DFT results

1. LiTaO3 (Pnma): WC calculated E_g^dir 2.354 eV; vs experiment: LiTaO3 (R3c): smallest direct gap 4.9 eV (298 K)
2. ordered Al0.5In1.5O3 (R3, rhombohedral), -1.6% (0001) biaxial strain: r2SCAN+rVV10 calculated E_g^dir 2.391 eV
3. MoS3TeW (P3m1, trigonal): DFT-LDA calculated E_g^dir 1.279 eV
4. ordered Sc0.75In0.25N (P-43m, cubic), +1% (111) biaxial strain: GW (G₀W₀@PBEsol) calculated E_g^dir 2.869 eV
5. H4Li2Ni (I4/mmm, tetragonal): HSE calculated E_g^dir 2.425 eV
6. MoSSe, sheet: HSE03 calculated E_g^dir 1.954 eV
7. AlGaIn2N4 (Cm, monoclinic), +2.25% uniaxial deformation along [100]: HSE06@PBE calculated E_g^dir 1.649 eV
8. Ba2O6SnTi (P4/mmm, tetragonal): HSE calculated E_g^dir 3.424 eV
9. w-AsB, -1.2% (0001) biaxial strain: HSE06@PBE calculated E_g^dir 3.323 eV; vs experiment: unstrained AsB (zinc blende, F-43m): smallest direct gap 4.12 eV (300 K, spectroscopic ellipsometry)
10. AlGa4InN6 (Cm, monoclinic), -2% (010) biaxial strain: HSE06@PBE calculated E_g^dir 2.996 eV
11. Ga2Al2SbAs3 (Fmm2), at 4 GPa: HSE06@PBE calculated E_g^dir 1.542 eV
12. HfZr3Se8 (P-43m), at 2 GPa: GLLB-SC calculated E_g^dir 1.343 eV